Computed values

MgYAlSi2 (space group P3m1) / HSE06 (remark: without LO-TO splitting) / highest zone-center phonon: 370 cm-1
rhombohedral BaIr2Ni (space group R3m, no. 160) / PBEsol / volume: 22 Å³/atom
hexagonal VSe (space group P-6m2, no. 187) / HSE06 / volume: 15 Å³/atom [lab value: VSe (P63/mmc): volume = 16.59 Å³/atom (diffraction)]
tetragonal Ta3HfV2C6 (space group P4mm, no. 99) / PBEsol / bulk modulus: 310 GPa
hexagonal Ti3Rh3Ni2B (space group P-62m, no. 189) / HSE06 / volume: 12 Å³/atom
orthorhombic TaWCo4 (space group Cmmm, no. 65) / PET-OMat-S (machine-learned potential) (remark: doubtful: the cells may differ in a second way, such as a distortion that only some of them made, so their differences needn't come from the stated change; without LO-TO splitting) / highest zone-center phonon: 224 cm-1
V2W (space group I4/mmm) / MACE-MPA-0 (machine-learned potential) / bulk modulus: 234 GPa
trigonal HfTi2SiC4 (space group P3m1, no. 156), under biaxial strain of +0.8% in the (0001) plane / HSE06 / calculated smallest direct gap: 1.618 eV
cubic Y3GeC (space group Pm-3m, no. 221) / r²SCAN / lattice constant a: 4.810 Å / density: 5.243 g/cm³ / mean distance to the nearest neighbour: 2.604 Å / mean distance from Ge to its 12 nearest neighbours: 3.401 Å
monoclinic ordered Zr0.5Ti0.5Se2 (space group P2/m, no. 10), uniaxially strained by -2% along [010] / mBEEF / density of states within about 0.2 eV of the Fermi level: 0.078 states/eV per atom
orthorhombic RuGa2 (space group Fddd, no. 70) / HSE06 (remark: doubtful: it includes the strain energy of another functional's geometry) / formation energy: -0.6 eV/atom [lab value: formation enthalpy = -123 kJ/mol (powder, high-temperature direct synthesis calorimetry)]
half-Heusler TaIrGe, under biaxial strain of -2% in the (110) plane / r²SCAN / static dielectric constant: 23
hexagonal YSb (space group P63/mmc, no. 194) / BLYP (remark: doubtful: it relaxed to a cell whose proportions differ from the given one's by over 8%) / density of states within about 0.2 eV of the Fermi level: 0.399 states/eV per atom / mean Fermi velocity: 3.503 10⁵ m/s
rhombohedral Sc4Ir2Au (space group R-3m, no. 166) / HISS / volume: 19 Å³/atom
monoclinic Sr2ThLi2S5 (space group C2/m, no. 12) / PBEsol / static dielectric constant: 15
orthorhombic CoGe2 (space group Cmce, no. 64), shear strain of +3.6% between the [001] and [100] directions / PBEsol / lowest optical phonon at the zone centre (negative if imaginary): 110.0 cm⁻¹